GaP (gallium phosphide) [No. 166], (0001) facet, 6.4 Å thick film
functional: PBEsol+D3
remark: doubtful: it includes the strain energy of another functional's geometry
surface energy: 1.38 J/m2
experimental value: GaP (F-43m): surface energy 1.5 J/m² (single crystal, (110) face, indentation bend fracture)

Ti3GaO [No. 63]
functional: DFT (r2SCAN)
density of states within about 0.4 eV of the Fermi level: 0.625 states/eV per atom

Mo2RuAl5 [No. 123], neutral Al-on-Mo antisite defect (next to 12 Al), 32-atom simulation cell, with respect to the elemental phases
functional: DFT (r2SCAN)
formation energy: 1.05 eV

Ba3RuCu2O9 [No. 164], neutral H in an interstitial position, 30-atom supercell
functional: PBEsol+DMFT
largest lasting moment of a d shell in the paramagnet: 1.623 μB
largest instantaneous moment of a d shell: 2.207 μB

BaSn2O3 [Pca21], neutral O vacancy (site 2 of 3), 24-atom cell
functional: DFT (PBEsol)
calculated widest gap near the Fermi level: 0.376 eV
calculated gap between filled and empty levels: 0.376 eV

IrBiSe [No. 198], (001) facet, 6.3 Å thick film
functional: r2SCAN+D3(BJ)-ATM
ionization energy: 4.74 eV

theta-Al2Cu [I4/mcm], Sb substituting for Al, 6.25% Sb
functional: hybrid DFT (HSE06)
density of states within about 0.4 eV of the Fermi level: 0.255 states/eV per atom

SnSSe [F-43m], Cl substituting for S, 1 in 16
functional: DFT (r2SCAN)
lattice constant a: 10.70 Å
mean distance from the doped site to its 3 nearest neighbours: 2.795 Å
change in volume per atom: -0.003 %

ScZrSnC [P-6m2]
functional: DFT (LDA)
density of states within about 0.4 eV of the Fermi level: 0.363 states/eV per atom

BaRhPtIn2 [No. 129], neutral vacancy on the Rh sublattice, 30-atom simulation cell, with respect to the elemental phases
functional: DFT (PBEsol)
formation energy: 0.54 eV

Co2CuAl2 [No. 69]
functional: PBEsol+DMFT
largest lasting moment of a d shell in the paramagnet: 0.558 μB
largest instantaneous moment of a d shell: 1.462 μB
mass enhancement of the quasiparticles: 2.071

Sr3Au4Al2 [No. 12], neutral interstitial Sr, 27-atom simulation cell, with respect to the elemental phases
functional: DFT (r2SCAN)
formation energy: 1.77 eV

Hf2W10Mo9C21 [No. 189], distant dopant pair
functional: DFT (r2SCAN)
remark: doubtful
interaction energy of the pair (negative for attraction): -0.041 eV

Hf2Ti2N3 [No. 2], neutral Hf-on-Ti antisite defect, 35-atom supercell
functional: DFT (PBEsol)
density of states within about 0.4 eV of the Fermi level: 0.417 states/eV per atom

MgCu2SiS4 [No. 31], Ga replacing Cu, Ga doping level: 12.5%
functional: DD-RSH-CAM
calculated widest gap near the Fermi level: 2.746 eV
calculated gap between filled and empty levels: 2.746 eV
experimental value: undoped MgCu2SiS4 (Pmn21): band gap 3.2 eV (powder, UV/Vis/NIR diffuse reflectance)

double perovskite Sr2LuNbO6, neutral vacancy on the Lu sublattice, 40-atom simulation cell, with respect to the elemental phases
functional: WC
remark: doubtful: it includes the strain energy of another functional's geometry
formation energy: 13.43 eV

Mn2PtPd [No. 47]
functional: DFT (PBEsol)
remark: not the ground state
formation energy: -0.19 eV/atom

Ni6In2SnSb [P2], Pb substituting for In (site 2 of 2), 1 in 6
functional: hybrid DFT (HSE06)
substitution energy: 0.31 eV

La2Au3Cu [Pmm2], neutral Cu vacancy, 24-atom cell, from the pure elements
functional: PET-MAD-S 1.6 (machine-learned potential)
formation energy: 0.46 eV

SrScSb [P4/nmm], (100) surface, 9.0 Å film
functional: DFT (r2SCAN)
mean distance to the nearest neighbour: 3.111 Å
distance between the film's outermost nuclei: 7.294 Å
shortest distance between two atoms: 2.899 Å

TiTaMo4 [Cmmm]
functional: rev-vdW-DF2
density of states within about 0.2 eV of the Fermi level: 0.574 states/eV per atom

NbTi2Sn2S10 [No. 12], isolated sheet, layer count 1
functional: rVV10
formation energy: -0.87 eV/atom

BaCu4P2 [No. 166], Cd replacing Cu (6-fold site), site fraction 1/16
functional: r2SCAN+SOC
density of states within about 0.4 eV of the Fermi level: 0.222 states/eV per atom

GdVO4 [I41/amd], Si substituting for O, 12.5% Si
functional: DD-RSH-CAM
calculated gap between filled and empty levels: 2.007 eV
net spin moment of the cell: 16 μB
largest spin moment on one atom: 6.991 μB

honeycomb lithium iridate, Bi replacing Ir, site fraction 1/6
functional: PET-OMat-S (machine-learned potential)
substitution energy: -0.60 eV

ordered NbW0.8Mo0.2 [No. 123], (101) facet, 9.4 Å thick film
functional: SevenNet-0 (machine-learned potential)
surface energy: 3.48 J/m2

BaSiF6 (barium hexafluorosilicate) [No. 225]
functional: PET-MAD-S 1.6 (machine-learned potential)
volume: 19.7 Å³/atom
experimental value: BaSiF6 (R-3m): volume 13.08 Å³/atom (diffraction)

YNi4Zn8 [No. 12], Co replacing Ni, site fraction 1/8
functional: DFT (r2SCAN)
substitution energy: 0.76 eV

MgCdHg2S4 [No. 121], Tl replacing Cd, site fraction 1/8
functional: HISS
calculated widest gap near the Fermi level: 1.403 eV
largest spin moment on one atom: 0.169 μB

LaTeO4F [No. 12], neutral vacancy on the O sublattice (site 1 of 3), 28-atom simulation cell, with respect to the elemental phases
functional: DFT (PBEsol)
formation energy: 0.45 eV

RaCa2As2 [P-3m1]
functional: hybrid DFT (HSE06)
mean electron effective mass: 0.54 m_e

IrPd7 [No. 225], neutral vacancy on the Pd sublattice (next to 2 Ir and 10 Pd), 32-site supercell, μ_Ir at the Ir-rich limit
functional: DFT (r2SCAN)
formation energy: 1.38 eV